DFT results

B2InN2P [P3m1, no. 156] by GGA-PBEsol => lowest optical phonon at the zone centre (negative if imaginary) 118.4 cm⁻¹
Al3GaN4 [P-43m, no. 215] by r²SCAN => lowest optical phonon at the zone centre (negative if imaginary) 237.6 cm⁻¹
platinum by GGA-PBE => volume 15.6 Å³/atom; vs measured: volume 15.09 Å³/atom (diffraction)
GaIn2N4Sc [Cm, no. 8], (001) in-plane biaxial strain of -1.5%, no out-of-plane cell relaxation by GGA-PBEsol => computed smallest direct gap 1.080 eV
CdMg4S3Se2 [R3m, no. 160] by r2SCAN+rVV10 => mean electron mass 0.25 m_e
FePd2Pt [Fm-3m, no. 225], P = 4 GPa by GGA-PBE => density of states within about 0.2 eV of the Fermi level 0.756 states/eV per atom, mean Fermi velocity 3.080 10⁵ m/s, spin polarisation near the Fermi level -24.12 %, largest spin moment on one atom 3.332 μB
δ1-molybdenum mononitride by optB88-vdW => density of states at the Fermi level 0.557 states/eV per atom, mean Fermi velocity 6.208 10⁵ m/s
SnSiC2 [P63mc], +1.5% shear strain between [1-100] and [0001] by GGA-PBE => mean distance to the nearest neighbour 1.965 Å, shortest distance from C to its first shell of neighbours 1.872 Å, longest distance from C to its first shell of neighbours 2.213 Å
ZrTi3O8 [Cmmm], -2.4% biaxial strain in the (010) plane, other dimensions held by vdW-DF => hole mass (harmonic mean over directions) 2.550 m_e
C4Si3Ti [P3m1, no. 156], P = 4.5 GPa by MACE-MPA-0 (machine-learned potential) => volume 11.0 Å³/atom
Sr2TiHfO6 [Amm2] by GGA-PBE => energy of formation -3.26 eV/atom
β-tin silicon by r²SCAN => volume 15.2 Å³/atom; vs measured: Si (Fd-3m): volume 20.02 Å³/atom (diffraction)
Ba2BiO6V [Pm, no. 6] by GGA-PBEsol => volume 18.2 Å³/atom
hcp rhodium [P63/mmc, no. 194] by GGA-PBEsol => volume 13.5 Å³/atom; vs measured: Rh (Fm-3m): volume 13.75 Å³/atom (diffraction)
tetragonal lead titanate [P4mm, no. 99], (100) biaxial strain, ε = +1.2% by GGA-PBEsol => lowest optical phonon at the zone centre (negative if imaginary) 87.11 cm⁻¹, mean electronic relative permittivity 7.056, long-wavelength refractive index (mean over directions) 2.656; vs measured: unstrained PbTiO3 (P4mm): electronic permittivity 6.25, refractive index 2.668 (ceramic, at 633 nm)
MnO8RhSr4 [P4/mmm, no. 123] by PBE+U => largest spin moment on one atom 3.280 μB
AgIr3Ni2 [P3m1, no. 156] by PET-OMat-S (machine-learned potential) => elastic constant C44 53.47 GPa, Poisson's ratio (Hill average) 0.330, longitudinal speed of sound in a polycrystal 4.627 km/s, transverse speed of sound in a polycrystal 2.333 km/s, elastic Debye temperature 323.3 K
Al2CuTa [I-4m2, no. 119] by GGA-PBEsol => volume 14.8 Å³/atom
AuIn2Sn2 [I4mm] by GGA-PBEsol => energy of formation -0.05 eV/atom
InNO4 [P3221, no. 154], uniaxially strained by -3% along [11-20], zero transverse strain by GGA-PBE => computed band gap 1.57 eV
Ba2O6TiZr [Fm-3m, no. 225], (001) biaxial strain, ε = +1.5% by PET-OMat-S (machine-learned potential) => volume 14.4 Å³/atom
half-Heusler HfPtSn, at the lattice parameters of TiPtSn by r²SCAN (remark: without LO-TO splitting) => top optical phonon 197 cm-1
Ga3InSSe3 [P3m1, no. 156], ε_[0001] = +1.5%, uniaxial by LDA => computed smallest direct gap 0.880 eV
wurtzite copper(I) chloride by GGA-PBEsol => computed smallest direct gap 0.565 eV; vs measured: CuCl (F-43m): band gap 3.4 eV
sodium ferrite [R-3m, no. 166] by r²SCAN => net moment 1.25 μB/atom
S2TlY [R-3m, no. 166], at the lattice parameters of TlBiS2 by r²SCAN => mean electron mass 1.10 m_e
hexagonal vanadium disilicide by GGA-PBEsol => volume 12.5 Å³/atom; vs measured: volume 12.82 Å³/atom (diffraction)
IMgScSe2 [I-4m2, no. 119] by PET-OMAD-S (machine-learned potential) => elastic constant C44 14.81 GPa, Poisson's ratio (Hill average) 0.348, longitudinal speed of sound in a polycrystal 3.882 km/s, transverse speed of sound in a polycrystal 1.874 km/s, elastic Debye temperature 204.5 K
TiZr2VSi4 [Pmm2] by GGA-PBE => density of states within about 0.2 eV of the Fermi level 0.571 states/eV per atom
AlB3N2P2, ultrathin sheet, strained +3% along both in-plane axes by GGA-PBEsol (remark: doubtful) => electron affinity 3.74 eV
InScN2 [R3m] by WC => computed band gap 1.32 eV
D03 Fe3Ni, P = 6 GPa by r²SCAN => density of states within about 0.2 eV of the Fermi level 0.709 states/eV per atom, mean Fermi velocity 3.341 10⁵ m/s, spin polarisation near the Fermi level -63.82 %, largest spin moment on one atom 2.903 μB